According to r2SCAN+U, SnGeVO6 [P4_2nm, no. 102] has a pressure derivative of the band gap of 2.8 meV/GPa, a computed band gap volume deformation potential of -0.66 eV, a computed direct band gap deformation potential ∂Eg,dir/∂ln V of -0.43 eV, a log-log slope of magnetic moment versus volume of 0.60 and a bulk modulus of 238 GPa. At the r²SCAN level, MgCd2O3 [P-3m1, no. 164] shows a pressure derivative of the band gap of 20.2 meV/GPa, a computed band gap volume deformation potential of -3.05 eV, a computed direct band gap deformation potential ∂Eg,dir/∂ln V of -3.47 eV and a bulk modulus of 151 GPa. At the r2SCAN+rVV10 level, PdGeTeS2 [C2/m, no. 12] shows a pressure derivative of the band gap of -103 meV/GPa, a computed band gap volume deformation potential of 2.36 eV, a computed direct band gap deformation potential ∂Eg,dir/∂ln V of 2.36 eV and a bulk modulus of 23.0 GPa. At the r²SCAN level, Sr2Cu3O5 [Immm, no. 71] shows a pressure derivative of the band gap of 4.6 meV/GPa, a computed band gap volume deformation potential of -0.58 eV, a computed direct band gap deformation potential ∂Eg,dir/∂ln V of -0.26 eV, a log-log slope of magnetic moment versus volume of 0.11 and a bulk modulus of 126 GPa. At the r²SCAN level, CuZrTiO5 [P2_12_12_1, no. 19] shows a pressure derivative of the band gap of 0.2 meV/GPa, a computed band gap volume deformation potential of -0.03 eV, a computed direct band gap deformation potential ∂Eg,dir/∂ln V of -0.45 eV, a log-log slope of magnetic moment versus volume of 0.07 and a bulk modulus of 154 GPa. According to r²SCAN, CaBi2HfO6 [R3] has a pressure derivative of the band gap of -11.2 meV/GPa, a computed band gap volume deformation potential of 0.73 eV, a computed direct band gap deformation potential ∂Eg,dir/∂ln V of 0.90 eV and a bulk modulus of 65.5 GPa. According to r2SCAN+U, NiSO4 [Pmn2_1, no. 31] has a pressure derivative of the band gap of 27.1 meV/GPa, a computed band gap volume deformation potential of -2.57 eV, a computed direct band gap deformation potential ∂Eg,dir/∂ln V of -3.06 eV, a log-log slope of magnetic moment versus volume of 0.02 and a bulk modulus of 94.9 GPa. At the r²SCAN level, Ba3Cu2O5 [Immm, no. 71] shows a pressure derivative of the band gap of 2.5 meV/GPa, a computed band gap volume deformation potential of -0.24 eV, a computed direct band gap deformation potential ∂Eg,dir/∂ln V of -0.41 eV, a log-log slope of magnetic moment versus volume of 0.10 and a bulk modulus of 97.3 GPa. In experiments on GaSe (P-6m2), the bulk modulus is 34 GPa (give or take 2, by compression). In experiments on GaSe (ε, P-6m2), the pressure slope of the gap is -115 meV/GPa (single crystal, indirect gap, hydrostatic, up to 14 kbar, optical absorption). At the r2SCAN+rVV10 level, GaSe [C2/m, no. 12] shows a pressure derivative of the band gap of -92.8 meV/GPa, a computed band gap volume deformation potential of 2.07 eV, a computed direct band gap deformation potential ∂Eg,dir/∂ln V of 2.07 eV and a bulk modulus of 22.3 GPa. According to r2SCAN+rVV10, C11H13CuN5O4 [P-1, no. 2] has a pressure derivative of the band gap of -10.7 meV/GPa, a computed band gap volume deformation potential of 0.20 eV, a computed direct band gap deformation potential ∂Eg,dir/∂ln V of 0.14 eV and a bulk modulus of 18.2 GPa. At the r²SCAN level, Ca2MgMoO6 [P2_1/c, no. 14] shows a pressure derivative of the band gap of 11.3 meV/GPa, a computed band gap volume deformation potential of -1.67 eV, a computed direct band gap deformation potential ∂Eg,dir/∂ln V of -0.91 eV and a bulk modulus of 149 GPa. At the r²SCAN level, MgSn(SO4)3 [R3c] shows a pressure derivative of the band gap of 126 meV/GPa, a computed band gap volume deformation potential of -4.66 eV, a computed direct band gap deformation potential ∂Eg,dir/∂ln V of -4.66 eV and a bulk modulus of 37.0 GPa.